compound	space group	system	functional	remark	result	measured
BiSb2GaTe6	P1	neutral tellurium-site vacancy (VTe) (next to 2 Ga), 30 atoms/cell	r²SCAN0	-	theoretical widest gap near the Fermi level 1.128 eV; theoretical gap between filled and empty levels 1.128 eV	-
ordered Cd0.6Zn0.4Se0.4Te0.6(100)	Imm2	4.3 Å thick layer	HSE06	-	theoretical smallest direct gap 2.497 eV	-
MnCs2F5	P4/mmm	manganese-site zinc (ZnMn), 1 out of 4	r²SCAN50	not the ground state	theoretical widest gap near the Fermi level 7.449 eV; theoretical gap between filled and empty levels 7.449 eV; net spin moment of the cell 11 μB; largest spin moment on one atom 3.516 μB	-
Sn4FeMn(100)	I422	6.5 Å thick layer	LDA	-	density of states within about 0.2 eV of the Fermi level 0.763 states/eV per atom; spin polarisation near the Fermi level -40.50 %; largest spin moment on one atom 2.928 μB	-
SrAgCrTe3	P21/m	-	PBEsol+DMFT	-	theoretical band gap 0.29 eV	-
CoF2	Pa-3	-	r2SCAN	not the ground state	spin polarisation near the Fermi level -100 %; largest spin moment on one atom 2.703 μB	CoF2 (P42/mnm): ordered moment = 2.57 μB (for Co, at a low temperature)
ordered In0.8Ga0.2As	I-4m2	-	r2SCAN	-	volume 27.3 Å³ per atom	-
Ti6Co7Al16	Fm-3m	Mn substituting for Co (site 1 of 2), 1 in 7	PBEsol	-	lattice constant a 11.69 Å; mean distance from the doped site to its 8 nearest neighbours 2.419 Å; change in volume per atom 0.779 %	-